DFT results

With HSE06, we obtain for KAu2PO4 (I-42m, no. 121) (remark: doubtful) a calculated lowest direct band-gap energy E_dir of 1.835 eV.

Calculations on Mg2ZrCu4Ge (P4/mmm, no. 123) with PBEsol yield a bulk modulus of 99 GPa.

With r2SCAN, we obtain for ZrTiO4 (zirconium titanate) (Pmmm, no. 47) (+2.4% uniaxial strain along [010], other dimensions held) (remark: doubtful) a CBM effective mass of 1.12 mₑ.

Calculations on Ag3BiSe4 (C2/m, no. 12) with LDA yield a density of states within about 0.2 eV of the Fermi energy of 0.383 states/eV per atom.

Calculations on Fe3Co2Ni7 (C2, no. 5) (+1% biaxial strain in the (001) plane) with HSE06 yield a net magnetization of 1.55 μB/atom.

With PBEsol+DMFT, we obtain for Fe2C (diiron carbide) (I4/mcm, no. 140) (at 4 GPa) a maximum dynamically screened moment of a d shell in the paramagnetic state of 0.755 μB, a largest instantaneous d-shell moment m_inst of 1.903 μB and a ratio of the quasiparticle effective mass to the band mass of 2.067.

With r2SCAN+rVV10, we obtain for MgZnO2 (Cm, no. 8) (+1.6% biaxial strain in the (001) plane) a calculated E_gap of 2.30 eV. In experiments on Mg0.5Zn0.5O (alloy), the band gap is 4.5 eV (film, metastable solid solution).

With PET-OMat-S+D3(BJ) (machine-learned potential), we obtain for La2SnI2 (R-3m, no. 166) a C44 of 11.22 GPa and an isotropic Poisson ratio (VRH) of 0.264.

With HSE06, we obtain for Mo2SnS3Se3 (P3m1, no. 156) a density of states within about 0.2 eV of the Fermi energy of 0.160 states/eV per atom.

Calculations on PdInF6 (P-1) (-2.4% uniaxial strain along [100]) with r2SCAN yield an atomic volume of 13.4 Å3/atom.

With PET-OMAD-S+D3(BJ) (machine-learned potential), we obtain for C8H14O4 (P1, no. 1) (at 1 GPa) an atomic volume of 7.4 Å3/atom. In the lab, C8H14O4 (P1) at ambient pressure shows a volume of 8.53 Å³/atom (296 K, diffraction).

Calculations on Ga2Al2AsSb3 (Fmm2, no. 42) with r2SCAN yield a calculated lowest direct band-gap energy E_dir of 0.880 eV.

Calculations on Mg4Ta2O9 (P-3) with HSE06@PBE yield a calculated lowest direct band-gap energy E_dir of 2.634 eV.

Calculations on gamma-germanium(IV) nitride (Fd-3m, no. 227) (-1.6% biaxial strain in the (110) plane) with PBEsol yield an atomic volume of 9.7 Å3/atom.

With MACE-MPA-0 (machine-learned potential), we obtain for Ru7Rh2Ni (P3m1, no. 156) (-3% biaxial strain in the (0001) plane) a strain energy per atom of 58.37 meV/atom and a ⟨σ∥⟩ (tension positive) of -24.04 GPa.

Calculations on HfWN (P4/nmm, no. 129) with LDA yield an atomic volume of 12.7 Å3/atom.